CuIn$_{4}$Ni$_{2}$ (space group R$\bar{3}$m)
functional: r²SCAN+rVV10
atomic volume: 18.5 Å^3/atom

Cu$_{2}$PdY$_{4}$Zn (space group R$\bar{3}$m)
functional: MACE-MPA-0 (machine-learned potential)
atomic volume: 21.9 Å^3/atom

VC (space group P-6m2)
functional: SCAN
atomic volume: 9.2 Å^3/atom
lab value: VC (Fm-3m): volume = 9.14 Å³/atom (diffraction)

Ag$_{2}$HfRb$_{2}$Se$_{4}$ (space group C222)
functional: GGA-PBEsol
atomic volume: 28.9 Å^3/atom

GeMn$_{3}$ (space group P6$_{3}$/mmc), +2.4% uniaxial strain along [1-100]
functional: SevenNet-0 (machine-learned potential)
atomic volume: 12.1 Å^3/atom

Ti3NbCoAl5 (space group P4mm), -2% uniaxial strain along [001]
functional: r²SCAN
atomic volume: 15.1 Å^3/atom

CuFeBi (space group P4/nmm), +0.8% uniaxial strain along [001]
functional: r²SCAN
atomic volume: 17.6 Å^3/atom

Cr$_{2}$PtRh (space group Cmmm)
functional: rev-vdW-DF2
remark: not the ground state; doubtful
atomic volume: 13.0 Å^3/atom

BaGeNa$_{2}$SSe$_{3}$ (space group Cmm2)
functional: GGA-PBEsol
atomic volume: 25.6 Å^3/atom

SbTe (space group Fm-3m)
functional: AM05
atomic volume: 30.9 Å^3/atom

HfPd$_{7}$ (space group Fm$\bar{3}$m), at 3 GPa
functional: PET-OMat-S (machine-learned potential)
atomic volume: 15.4 Å^3/atom

U₂PN₂ (space group I4/mmm, No. 139)
functional: MACE-MPA-0 (machine-learned potential)
atomic volume: 16.1 Å^3/atom

AuSbSe (space group C2/m), at 2 GPa
functional: MACE-MPA-0 (machine-learned potential)
atomic volume: 25.5 Å^3/atom

AsB$_{2}$P (space group P3m1), -1.2% biaxial strain in the (0001) plane
functional: SCAN
atomic volume: 12.3 Å^3/atom

Pt$_{3}$Zn$_{4}$ (space group R$\bar{3}$m)
functional: r²SCAN
atomic volume: 15.3 Å^3/atom

Au$_{14}$MnSn (space group P4/mmm)
functional: MACE-MPA-0 (machine-learned potential)
atomic volume: 18.3 Å^3/atom

AgCu$_{4}$Sn (space group C2)
functional: HSE
atomic volume: 14.6 Å^3/atom

Ca$_{2}$Nb$_{2}$Ni$_{11}$Pd (space group I4/mmm)
functional: r²SCAN
atomic volume: 13.2 Å^3/atom

CoS$_{2}$Sr (space group P4/nmm)
functional: GGA-PBEsol
atomic volume: 18.6 Å^3/atom

IrRh2Pt12 (space group I4/m)
functional: SevenNet-0 (machine-learned potential)
atomic volume: 15.5 Å^3/atom

ordered W$_{0.6}$Mo$_{0.4}$ (space group Fmmm), -1.5% uniaxial strain along [001]
functional: EAM (force field)
atomic volume: 15.8 Å^3/atom

CdCu$_{2}$O$_{4}$Sn (space group Pmm2)
functional: r²SCAN
atomic volume: 15.1 Å^3/atom

MgBe3Se4 (space group P-43m), +1.5% biaxial strain in the (001) plane
functional: B1WC
atomic volume: 19.2 Å^3/atom

Ni$_{2}$PdPtSi$_{4}$Ti$_{4}$ (space group Pm)
functional: GGA-PBEsol
atomic volume: 15.3 Å^3/atom